Simulation summary

[MEAM (force field)] Fe2Mn (space group Fmmm): shear modulus (Hill average) = 74.23 GPa, Young's modulus (Hill average) = 193.1 GPa, Poisson's ratio (Hill average) = 0.301, longitudinal speed of sound in a polycrystal = 5.797 km/s, transverse speed of sound in a polycrystal = 3.094 km/s, elastic Debye temperature = 450.8 K
[PET-OMat-S (machine-learned potential)] SnCu2Te3 (space group Cm), Cm order: shear modulus (Hill average) = 12.48 GPa, Young's modulus (Hill average) = 34.24 GPa, highest zone-centre vibration of the computed cell = 180.3 cm⁻¹, energy relative to the Imm2 order = 33.99 meV/atom, Poisson's ratio (Hill average) = 0.372, longitudinal speed of sound in a polycrystal = 3.221 km/s
[SevenNet-0 (machine-learned potential)] AgMg2O6I (space group R3), R3 order with 88% unlike pairs: shear modulus (Hill average) = 34.41 GPa, Young's modulus (Hill average) = 92.66 GPa, elastic constant C11 = 193.3 GPa, elastic constant C12 = 91.35 GPa, elastic constant C13 = 54.92 GPa, elastic constant C33 = 140.2 GPa
[PET-OMat-S (machine-learned potential)] Pd2Cu6Ru (space group Immm): shear modulus (Hill average) = 54.22 GPa, Young's modulus (Hill average) = 146.6 GPa, Poisson's ratio (Hill average) = 0.352, longitudinal speed of sound in a polycrystal = 4.883 km/s, transverse speed of sound in a polycrystal = 2.335 km/s, elastic Debye temperature = 333.4 K
[PET-OMAD-S (machine-learned potential)] Ag3RhSc4 (space group P4/mmm): shear modulus (Hill average) = 33.00 GPa, Young's modulus (Hill average) = 88.77 GPa, elastic constant C11 = 120.3 GPa, elastic constant C12 = 84.62 GPa, elastic constant C13 = 83.40 GPa, elastic constant C33 = 116.6 GPa
[MACE-MPA-0 (machine-learned potential)] Cd4S2SeTe (space group P3m1): shear modulus (Hill average) = 13.57 GPa, Young's modulus (Hill average) = 36.69 GPa, elastic constant C11 = 58.82 GPa, elastic constant C12 = 34.14 GPa, elastic constant C13 = 28.49 GPa, elastic constant C33 = 70.83 GPa
[SevenNet-0 (machine-learned potential)] Rh3YB2 (space group P6/mmm): shear modulus (Hill average) = 68.41 GPa, Young's modulus (Hill average) = 184.7 GPa, elastic constant C11 = 299.7 GPa, elastic constant C12 = 163.3 GPa, elastic constant C13 = 166.2 GPa, elastic constant C33 = 261.5 GPa
[MACE-MPA-0 (machine-learned potential)] Ta4CO2N (space group P4/mmm) (remark: doubtful: it relaxed to a cell whose proportions differ from the given one's by over 8%): shear modulus (Hill average) = 92.96 GPa, Young's modulus (Hill average) = 256.1 GPa, elastic constant C11 = 489.5 GPa, elastic constant C12 = 333.9 GPa, elastic constant C13 = 236.2 GPa, elastic constant C33 = 537.5 GPa
[DFT-PBEsol] antifluorite Mg2Ge (space group Fm-3m): shear modulus (Hill average) = 43.37 GPa, Young's modulus (Hill average) = 102.2 GPa, elastic constant C11 = 112.4 GPa, elastic constant C12 = 23.26 GPa, elastic constant C44 = 42.60 GPa, Poisson's ratio (Hill average) = 0.178 [experimental value: shear modulus 46.9 GPa (single crystal, isotropic average of measured single-crystal elastic constants), C11 117.9 GPa, C12 23 GPa, C44 47 GPa (single crystal, 298 K, adiabatic)]
[MACE-MPA-0 (machine-learned potential)] Zr2Hf3C4N (space group R3m): shear modulus (Hill average) = 191.0 GPa, Young's modulus (Hill average) = 464.9 GPa, elastic constant C11 = 530.0 GPa, elastic constant C12 = 148.2 GPa, elastic constant C13 = 149.1 GPa, elastic constant C33 = 512.3 GPa
[SevenNet-0 (machine-learned potential)] PtTi8 (space group I4/mmm) (remark: doubtful: it relaxed to a cell whose proportions differ from the given one's by over 8%): shear modulus (Hill average) = 16.27 GPa, Young's modulus (Hill average) = 46.77 GPa, elastic constant C11 = 145.7 GPa, elastic constant C12 = 119.2 GPa, elastic constant C13 = 116.4 GPa, elastic constant C33 = 127.0 GPa
[MACE-MPA-0 (machine-learned potential)] Mo4Ru3Nb2 (space group P-3m1): shear modulus (Hill average) = 62.66 GPa, Young's modulus (Hill average) = 174.2 GPa, elastic constant C11 = 354.4 GPa, elastic constant C12 = 221.8 GPa, elastic constant C13 = 214.5 GPa, elastic constant C33 = 373.4 GPa
[SevenNet-l3i5 (machine-learned potential)] MgCaLi2I6 (space group R3): shear modulus (Hill average) = 8.47 GPa, Young's modulus (Hill average) = 22.39 GPa, elastic constant C11 = 30.86 GPa, elastic constant C12 = 14.48 GPa, elastic constant C13 = 15.43 GPa, elastic constant C33 = 36.73 GPa
[DFT-PBEsol] Sr2LuFeO6 (space group Fm-3m): shear modulus (Hill average) = 75.70 GPa, Young's modulus (Hill average) = 195.9 GPa, elastic constant C11 = 302.1 GPa, elastic constant C12 = 87.18 GPa, elastic constant C44 = 59.69 GPa, largest spin moment on one atom = 2.337 μB
[MACE-MPA-0 (machine-learned potential)] In2Ta3Hf3 (space group I4mm): shear modulus (Hill average) = 43.10 GPa, Young's modulus (Hill average) = 115.3 GPa, elastic constant C11 = 190.8 GPa, elastic constant C12 = 59.56 GPa, elastic constant C13 = 98.97 GPa, elastic constant C33 = 166.2 GPa
[MACE-MPA-0 (machine-learned potential)] CuNa2AsO4 (space group P1) (remark: doubtful): shear modulus (Hill average) = 19.38 GPa, Young's modulus (Hill average) = 52.79 GPa, Poisson's ratio (Hill average) = 0.362, longitudinal speed of sound in a polycrystal = 4.958 km/s, transverse speed of sound in a polycrystal = 2.307 km/s, elastic Debye temperature = 319.7 K